Computed values

| Crystal | Symmetry | Method | Calculated band gap [eV] | measured |
|---|---|---|---|---|
| RbYS2 | R-3m | HSE06 | 3.26 | RbYS2 (R-3m): optical gap = 4.04 eV (at room temperature, from photoluminescence excitation spectra, on an Eu-doped single crystal) |
| Hg1 Li2 O2 | I4/mmm | r²SCAN | 1.38 | - |
| C1 Li1 Na1 O3 | P-62m | HSE06+D3 | 6.41 | - |
| Sb5 Te4 | C2/m | PBEsol | 0.00 | - |
| Ge1 Rb2 S3 | C2/m | r²SCAN | 2.67 | - |
| Ca1 Hf1 S3 | Pnma | HSE06 | 2.34 | - |
| Cl2 In1 S2 Sc1 | Pmmn | r²SCAN | 2.25 | - |
| As1 Ir1 Sn1 | Pmn21 | HSE06 | 0.19 | - |